Simulation summary

copper aluminum oxide (No. 166) | DFT-PBEsol | formation energy from the elements: -1.83 eV/atom
HgPbSTe (No. 160) | DFT (LDA) (remark: doubtful: the gap is so narrow that the bands may be crossed or inverted) | computed energy gap: 0.12 eV
LiPS3 (No. 12), uniaxial strain ε = +2% along [010] | SevenNet-l3i5+D3(BJ) (machine-learned potential) | volume: 19.7 Å³/atom; vs lab value: unstrained LiPS3 (C2/m): volume = 20.67 Å³/atom (diffraction)
Mo2Ta3N5 (No. 166), at a pressure of 20 GPa | r2SCAN+SOC (remark: doubtful) | N(E) within ~0.2 eV of EF: 0.457 states/eV per atom
ordered In0.25Sc0.75N (No. 187), +2.25% shear, axes [11-20] and [0001] | HSE06+D3(BJ)-ATM | computed energy gap: 2.17 eV
AuAlTe2 (No. 156) | DFT-PBEsol | volume: 30.2 Å³/atom
magnesium (No. 229) | PBE+D3 | volume: 23.0 Å³/atom; vs lab value: Mg (P63/mmc): volume = 23.24 Å³/atom (diffraction)
CdMg4S5 (R3m) | PET-OMAD-S (machine-learned potential) | volume: 23.0 Å³/atom
MgIn2SiO6 (No. 187) | MACE-MPA-0 (machine-learned potential) (remark: without LO-TO splitting) | ω_max(Γ): 992 cm-1
NiSnBi2O8 (No. 12) | PET-OMat-S (machine-learned potential) | softest optical mode frequency at q = 0 (negative if unstable): -115.7 cm-1
glaserite-type K3NaSe2O8 | DFT-PBEsol | G_Hill: 17.65 GPa | Hill Young's modulus EH: 44.38 GPa | single-crystal elastic constant C11: 55.87 GPa | single-crystal elastic constant C12: 21.09 GPa | single-crystal elastic constant C13: 12.64 GPa
Rb2PdC2 (P-3m1), on the lattice of K2PdC2 | DFT-PBEsol (remark: without LO-TO splitting) | ω_max(Γ): 1871 cm-1; vs lab value: unstrained Rb2PdC2 (P-3m1): highest zone-centre phonon = 1842 cm⁻¹ (powder, Raman)